First-principles data

monoclinic ordered Mg0.5Zn0.5Se in Cm, +0.8% biaxial strain parallel to (100) / LAK / hole mass (harmonic mean over directions) 0.501 m_e
tetragonal YPaO4 in I41/amd / DFT (PBEsol) / hole mass (harmonic mean over directions) 1.137 m_e / shear modulus (Hill average) 89.22 GPa / Young's modulus (Hill average) 234.4 GPa / elastic constant C11 399.1 GPa / elastic constant C12 105.3 GPa
Ge2Si in I-4m2, +2% biaxial strain in the (110) plane, other dimensions held / GFN1-xTB (tight binding) (remark: doubtful: the gap is so narrow that the bands may be inverted) / hole mass (harmonic mean over directions) 0.093 m_e
tetragonal MgCl2 in P42/mnm / SCAN / hole mass (harmonic mean over directions) 1.458 m_e
tetragonal ordered In0.5Ga0.5As in P-4m2, cell parameters taken from InGaP2 / DFT (PBE) / hole mass (harmonic mean over directions) 0.060 m_e
anatase TiO2 / r2SCAN meta-GGA / hole mass (harmonic mean over directions) 1.468 m_e [experimental value: hole mass 0.8 m_e (anatase)]
monoclinic Na2H3CO4F in P21/m, +2% biaxial strain parallel to (010), zero out-of-plane strain / DFT (PBEsol) (remark: doubtful) / hole mass (harmonic mean over directions) 5.955 m_e
Sn4NF4Cl in Cm / DFT-LDA / hole mass (harmonic mean over directions) 0.516 m_e
tetragonal Sr2PbTiO6 in P4/mmm / r2SCAN meta-GGA / hole mass (harmonic mean over directions) 1.281 m_e
orthorhombic CsPbBr3 / r2SCAN meta-GGA / hole mass (harmonic mean over directions) 1.575 m_e [experimental value: hole mass 0.26 m_e (angle-resolved photoelectron spectroscopy)]
monoclinic SnGeSi2O8 in C2, uniaxial [100] strain of -1.6% / DFT (PBEsol) / hole mass (harmonic mean over directions) 3.403 m_e / energy relative to the unstrained cell 0.564 meV/atom / uniaxial stress, positive in tension -0.414 GPa
beta-Li3AsO4, uniaxial [001] strain of -1.2% / SCAN (remark: doubtful) / hole mass (harmonic mean over directions) 2.861 m_e
tetragonal Ca4AsBiO in I4mm / DFT (PBE) / hole mass (harmonic mean over directions) 0.260 m_e / shear modulus (Hill average) 33.22 GPa / Young's modulus (Hill average) 80.53 GPa / elastic constant C11 98.21 GPa / elastic constant C12 27.24 GPa
orthorhombic ordered Zr0.5Ti0.5O2 in Cmmm, -0.5% biaxial strain parallel to (001) / DFT (PBEsol) / hole mass (harmonic mean over directions) 1.924 m_e / energy relative to the unstrained cell 0.771 meV/atom / mean in-plane stress, positive in tension -1.812 GPa
YBiCr2O6 in R3 / rVV10+U / hole mass (harmonic mean over directions) 1.365 m_e / largest spin moment on one atom 2.982 μB
ZnSiO3 in Imm2, +2% biaxial strain in the (010) plane, other dimensions held / DFT (PBEsol) / hole mass (harmonic mean over directions) 0.944 m_e / mean in-plane stress, positive in tension 10.85 GPa
monoclinic ordered Ge1.5Si1.5N4 in Pm / DFT (PBEsol) / hole mass (harmonic mean over directions) 1.279 m_e
monoclinic ordered Sn0.125Ge0.875Se in Cm, +0.8% biaxial strain parallel to (001) / rVV10 / hole mass (harmonic mean over directions) 0.466 m_e / energy relative to the unstrained cell 0.821 meV/atom / mean in-plane stress, positive in tension 0.638 GPa
orthorhombic ScPb2NbO6 in Pmm2, uniaxial [010] strain of -1.6% / r2SCAN meta-GGA / hole mass (harmonic mean over directions) 0.580 m_e / energy relative to the unstrained cell 1.920 meV/atom / uniaxial stress, positive in tension -2.634 GPa
monoclinic ordered In0.5Ga1.5O3 in Cm, uniaxial [100] strain of -1% / DFT (PBE) (remark: doubtful) / hole mass (harmonic mean over directions) 3.443 m_e
monoclinic ordered AlP0.75Sb0.25 in Cm, +3.6% [010]/[001] shear strain / r2SCAN meta-GGA / hole mass (harmonic mean over directions) 0.300 m_e / energy relative to the unstrained cell 4.509 meV/atom / shear stress 1.784 GPa
tetragonal Sr2HfTiO6 in P4mm / r2SCAN meta-GGA (remark: doubtful) / hole mass (harmonic mean over directions) 1.403 m_e
trigonal CdS in P3m1 / r2SCAN meta-GGA / hole mass (harmonic mean over directions) 0.370 m_e [experimental value: CdS (wurtzite, zincblende): hole mass 0.8 m_e (300 K)]
cubic CsGeI3 / DFT (PBEsol) / hole mass (harmonic mean over directions) 0.034 m_e